First-principles data

[DFT (PBEsol)] Au8Pb3Ge (P-4m2) (remark: doubtful: the cell and its end members may not have kept one structure): alloy formation enthalpy from the Fd-3m parent compounds Au2Pb and Au2Ge = -2.063 meV/atom
[DFT (PBE)] ScVAl2 (Pmmm), (110) surface, 6.9 Å film (remark: doubtful: it includes the strain energy of another functional's geometry): surface formation energy = 1.42 J/m^2
[rev-vdW-DF2] ScAl5N6 (R3), neutral nitrogen vacancy (site 2 of 4), periodic cell with 24 atoms: total spin moment per cell = 0.997 μ_B, largest atomic spin magnetic moment = 0.295 μ_B
[DFT (PBEsol)] Ti2GeSi3 (C2), neutral silicon vacancy (next to 2 Ge, 3 Si and 5 Ti), periodic cell with 36 atoms: mean radial displacement of the defect's first coordination shell (positive outward) = -0.030 Å, maximum host-atom displacement Δr_max = 0.113 Å
[DFT (r2SCAN)] AlGaCl6, substitutional lead impurity at the gallium site in a sheet, substitution level 1/4: E_vac − E_CBM = 6.64 eV
[HSE06@PBE] ZnO(10-10) slab, 11.2 Å thick: computed minimum direct band gap = 2.585 eV [experiment: bulk ZnO (P63mc): band gap 3.2 eV (bulk)]
[AM05] Mo3SeS5, two-dimensional crystal (remark: doubtful): VBM depth below vacuum = 5.93 eV
[EAM (force field)] Co2CuAl (C2/c): shear modulus (VRH average) = 35.68 GPa, E_Hill = 94.24 GPa, Hill-averaged Poisson ratio = 0.321, polycrystalline longitudinal sound velocity = 4.424 km s⁻¹, vt (polycrystal) = 2.272 km s⁻¹, θD from the mean sound velocity = 326.3 K
[DFT (PBEsol)] Ca6HfO8 (Fm-3m): computed widest gap in the density of states around EF = 4.075 eV, computed highest occupied to lowest unoccupied eigenvalue gap = 4.075 eV
[HSE06@PBE] rosiaite-type CaSb2O6(11-20) slab, 10.5 Å thick: computed minimum direct band gap = 3.566 eV
[DFT (PBEsol)] alpha-Si3N4 (P31c), S substituting for N (site 4 of 4), 1 in 16: cell length a = 7.851 Å, lattice parameter c = 5.674 Å, average bond length at the dopant site (3 nearest neighbors) = 2.173 Å, relative change in volume per atom = 2.666 %
[r2SCAN+D3(BJ)] BiTeF (P63mc): computed widest gap in the density of states around EF = 1.310 eV, computed highest occupied to lowest unoccupied eigenvalue gap = 1.310 eV
[MACE-MPA-0 (machine-learned potential)] Zn4Si3GeN8 (P1): K0 = 185 GPa
[MS2] MgTe (P6_422): computed minimum direct band gap = 2.360 eV [experiment: MgTe (F-43m): band gap 3.5 eV (quoted in the Experimental column of Table 1)]
[DFT (PBE)] HfMoP2(010) slab (Imm2), 5.1 Å thick: E_vac − EF = 4.33 eV
[DFT (PBEsol)] GeBi2Sb2Te7 (P-3m1), neutral bismuth on the antimony site, relative to the pure elements, supercell of 36 atoms (remark: doubtful: it includes the strain energy of another functional's geometry): formation energy E_f = -0.29 eV
[MACE-MPA-0 (machine-learned potential)] Zr2GeSiO8 (I-4), neutral oxygen vacancy (next to 1 Si), relative to the pure elements, supercell of 24 atoms: formation energy E_f = 5.59 eV
[r2SCAN+rVV10] Al4P2AsSb(11-20) slab (R3m), 10.0 Å thick: E_vac − E_CBM = 4.51 eV
[hybrid DFT (HSE06)] CrNbSe4 (Pmn2_1), two-dimensional crystal, thickness 1 layer: computed energy band gap = 0.00 eV
[LDA+U] CoTiO3 (R-3): net spin moment = 0.60 Bohr magnetons per atom
[PET-OMat-S (machine-learned potential)] Sc2Ge2Te5 (P-3m1), neutral Ge vacancy, 36-atom cell, from the pure elements (remark: doubtful: it includes the strain energy of another functional's geometry): formation energy E_f = -0.73 eV
[rSCAN] t-HfO2(101) slab, 11.7 Å thick: E_vac − E_CBM = 2.44 eV [experiment: HfO2 (phase not stated): electron affinity 2.5 eV]
[HSE03] RbAu (Pm-3m), Cd substituting for Au, 1 in 16 (remark: doubtful): total spin moment per cell = 1 μ_B
[DFT (PBE)] Mg2SSe (P3m1), Br substituting for Se (site 1 of 2), 1 in 8: ΔE_sub = 1.66 eV
[PET-OMat-S+D3(BJ) (machine-learned potential)] CuInTe2 (P-4m2), two-dimensional crystal, thickness 1 layer: energy of cleavage = 0.48 J/m^2
[DFT (PBEsol)] LiGaS2 (P-3m1), substitutional phosphorus impurity at the sulfur site, substitution level 1/18 (remark: doubtful: the moment doesn't fit the electron count, so bands are partly filled on this k-mesh): total spin moment per cell = 0.770 μ_B, largest atomic spin magnetic moment = 0.128 μ_B
[hybrid DFT (HSE06)] TiSiO4 (Cmmm), neutral oxygen interstitial, periodic cell with 24 atoms: computed widest gap in the density of states around EF = 3.103 eV, computed highest occupied to lowest unoccupied eigenvalue gap = 3.103 eV
[DFT (PBEsol)] SnSi2CGe2 (P3m1), neutral silicon on the germanium site (3-fold site), (0001) biaxial strain ε = -2% (indexed on the ordered crystal's axes), 54 atoms per cell, elemental reference states: formation energy E_f = -0.07 eV
[HSE06@PBE] Ge3SSeTe(010) slab (Cm), 4.0 Å thick: computed minimum direct band gap = 1.716 eV
[PBE+D3] Al4P3As(11-20) slab (R3m), 3.9 Å thick: VBM depth below vacuum = 6.16 eV
[MACE-MPA-0 (machine-learned potential)] K2AlBZrO6 (R3m): enthalpy of formation = -2.69 eV/atom
[DFT (r2SCAN)] Cd3TeS2 (Cm), I substituting for Te, 1 in 6: cell length a = 7.520 Å, lattice parameter b = 13.06 Å, lattice parameter c = 7.037 Å, average bond length at the dopant site (4 nearest neighbors) = 3.080 Å, relative change in volume per atom = 1.494 %